[DFT-HSE06] K₂O₅S₂ (P2₁/m), -0.75% equibiaxial strain in (001): cell length a = 6.941 Å, b = 6.148 Å, c-axis length = 7.781 Å, crystallographic density Dx = 2.262 g/cm3, mean nearest-neighbor separation = 1.761 Å, shortest K–neighbor distance in the first coordination shell = 2.709 Å [measured: K2O5S2 (P21/m): a = 6.921, b = 6.16, c = 7.537 Å (single crystal, 298 K, single-crystal X-ray diffraction, on the paper's own axes); unstrained K2O5S2 (P21/m): density 2.3 g/cm³ (298 K)]
[DFT-r2SCAN] As₂B₃GaSb₂ (Cm), under uniaxial strain of +2% in the [010] direction: cell length a = 12.21 Å, b = 3.755 Å, c-axis length = 6.482 Å, crystallographic density Dx = 5.623 g/cm3, mean nearest-neighbor separation = 2.199 Å, shortest B–neighbor distance in the first coordination shell = 2.104 Å
[DFT-r2SCAN] BaFSe₂Y (P4/mmm): cell length a = 5.584 Å, c-axis length = 4.356 Å, crystallographic density Dx = 4.928 g/cm3, mean nearest-neighbor separation = 2.696 Å
[DFT-r2SCAN] As₃Ga₂In₂P (P3m1): cell length a = 4.111 Å, c-axis length = 13.62 Å, crystallographic density Dx = 5.204 g/cm3, mean nearest-neighbor separation = 2.491 Å, shortest Ga–neighbor distance in the first coordination shell = 2.451 Å, largest Ga–ligand distance in the first coordination shell = 2.500 Å
[DFT-r2SCAN] YLuTa2O8 (C2): cell length a = 6.953 Å, b = 10.90 Å, c-axis length = 5.042 Å, crystallographic density Dx = 8.660 g/cm3, mean nearest-neighbor separation = 1.957 Å, angle between the a and c axes of the conventional cell = 130.8 degrees
[r2SCAN+D3(BJ)] GaInSSe (P3m1): cell length a = 3.799 Å, c-axis length = 8.098 Å, crystallographic density Dx = 4.849 g/cm3, mean nearest-neighbor separation = 2.497 Å, shortest Se–neighbor distance in the first coordination shell = 2.595 Å, largest Se–ligand distance in the first coordination shell = 2.595 Å
[DFT-r2SCAN] ordered GaAs₀.₅Sb₀.₅ (P3m1), under uniaxial strain of +1.2% in the [112̄0] direction: cell length a = 4.164 Å, c-axis length = 13.71 Å, crystallographic density Dx = 5.377 g/cm3, mean nearest-neighbor separation = 2.525 Å, shortest Ga–neighbor distance in the first coordination shell = 2.461 Å, largest Ga–ligand distance in the first coordination shell = 2.668 Å
[DFT-PBEsol] TlHHfF6 (P1) (remark: doubtful): cell length a = 5.130 Å, b = 5.558 Å
[DFT-r2SCAN] AlB₄N₅ (I4̄m2), under uniaxial strain of -2% in the [110] direction: cell length a = 2.628 Å, c-axis length = 19.23 Å, crystallographic density Dx = 3.509 g/cm3, mean nearest-neighbor separation = 1.608 Å, shortest N–neighbor distance in the first coordination shell = 1.584 Å, largest N–ligand distance in the first coordination shell = 1.593 Å
[DFT-r2SCAN] SnSi4C (Cm): cell length a = 6.406 Å, b = 3.723 Å, c-axis length = 9.419 Å, crystallographic density Dx = 3.593 g/cm3, mean nearest-neighbor separation = 2.188 Å, mean bond length at the Sn site for 4-fold coordination = 2.500 Å
[DFT-r2SCAN] B₃P₂Sb (P3m1), -1% equibiaxial strain in (0001): cell length a = 3.349 Å, c-axis length = 8.339 Å, crystallographic density Dx = 4.431 g/cm3, mean nearest-neighbor separation = 1.988 Å, shortest P–neighbor distance in the first coordination shell = 1.915 Å, largest P–ligand distance in the first coordination shell = 2.035 Å
[DFT-r2SCAN] Ir₃Mg (Imm2), at a pressure of 3 GPa: cell length a = 2.739 Å, b = 8.770 Å, c-axis length = 4.740 Å, crystallographic density Dx = 17.53 g/cm3, mean nearest-neighbor separation = 2.652 Å, shortest Ir–neighbor distance in the first coordination shell = 2.644 Å
[DFT-r2SCAN] Ir2ZnZr (I4/mmm): cell length a = 4.459 Å, c-axis length = 6.296 Å, crystallographic density Dx = 14.36 g/cm3, mean nearest-neighbor separation = 2.729 Å, mean bond length at the Zr site for 8-fold coordination = 2.729 Å
[HSE06+D3] SSeSi (Ima2), at a pressure of 8 GPa: cell length a = 5.485 Å, b = 8.302 Å, c-axis length = 5.339 Å, crystallographic density Dx = 3.801 g/cm3, mean nearest-neighbor separation = 2.151 Å, shortest S–neighbor distance in the first coordination shell = 2.108 Å [measured: SSeSi (phase not stated) at ambient pressure: density 2.67 g/cm³ (orthorhombic, shock-synthesised, X-ray density)]
[DFT-r2SCAN] rock-salt InP (Fm-3m), -0.75% uniaxial strain along [111]: cell length a = 5.490 Å, crystallographic density Dx = 5.853 g/cm3, mean nearest-neighbor separation = 2.745 Å, shortest In–neighbor distance in the first coordination shell = 2.745 Å, largest In–ligand distance in the first coordination shell = 2.745 Å, average lateral strain = 0.224 % [measured: unstrained InP (cubic -43m, F-43m): density 4787 kg/m³]
[r2SCAN+D3(BJ)] Cl₄SSc₄Se₃ (Fmm2), -1% equibiaxial strain in (001): cell length a = 7.368 Å, b = 10.46 Å, c-axis length = 14.85 Å, crystallographic density Dx = 3.428 g/cm3, mean nearest-neighbor separation = 2.539 Å, shortest S–neighbor distance in the first coordination shell = 2.574 Å
[DFT-r2SCAN] SrIrZn2 (R3m), -4.5% biaxial strain in the (0001) plane: cell length a = 4.160 Å, c-axis length = 16.68 Å, crystallographic density Dx = 8.183 g/cm3, mean nearest-neighbor separation = 2.648 Å, shortest Sr–neighbor distance in the first coordination shell = 3.221 Å, largest Sr–ligand distance in the first coordination shell = 3.352 Å
[DFT-PBEsol] LaScNi2Ga2 (C2/m): cell length a = 7.370 Å, b = 4.253 Å, c-axis length = 6.812 Å, crystallographic density Dx = 6.855 g/cm3, mean nearest-neighbor separation = 2.635 Å, mean bond length at the Sc site for 12-fold coordination = 2.788 Å
[DFT-r2SCAN] Cu₂Ni₃Y (P6/mmm): cell length a = 4.908 Å, c-axis length = 3.925 Å, crystallographic density Dx = 7.952 g/cm3, mean nearest-neighbor separation = 2.489 Å, shortest Ni–neighbor distance in the first coordination shell = 2.420 Å, largest Ni–ligand distance in the first coordination shell = 2.454 Å
[DFT-r2SCAN] CrB-type scandium monosilicide, at a pressure of 2.5 GPa: cell length a = 3.962 Å, b = 9.823 Å, c-axis length = 3.635 Å, crystallographic density Dx = 3.430 g/cm3, mean nearest-neighbor separation = 2.581 Å, shortest Sc–neighbor distance in the first coordination shell = 2.749 Å [measured: ScSi (Cmcm): a = 3.988, b = 9.882, c = 3.659 Å (powder, experimental cell quoted from ICSD 42946, on the paper's own axes); ScSi (CrB type, Cmcm) at ambient pressure: density 3.36 g/cm³]
[DFT-PBEsol] GeMoSi₇W₃ (P4mm): cell length a = 3.213 Å, c-axis length = 15.72 Å, crystallographic density Dx = 9.376 g/cm3, mean nearest-neighbor separation = 2.594 Å
[rVV10] AsSe2S3F (P1): cell length a = 4.213 Å, b = 4.784 Å, c-axis length = 8.836 Å, crystallographic density Dx = 3.429 g/cm3, mean nearest-neighbor separation = 2.099 Å
[DFT-HSE06] BaIS (C2/m): cell length a = 8.087 Å, b = 6.269 Å, c-axis length = 8.894 Å, crystallographic density Dx = 4.376 g/cm3, mean nearest-neighbor separation = 2.907 Å, mean nearest-neighbor distance dNN(S) = 2.098 Å
[DFT-PBEsol] CrTi₄ (I4/m), +3% equibiaxial strain in (001): cell length a = 7.297 Å, c-axis length = 3.003 Å, crystallographic density Dx = 5.056 g/cm3, mean nearest-neighbor separation = 2.558 Å, shortest Cr–neighbor distance in the first coordination shell = 2.558 Å, largest Cr–ligand distance in the first coordination shell = 2.558 Å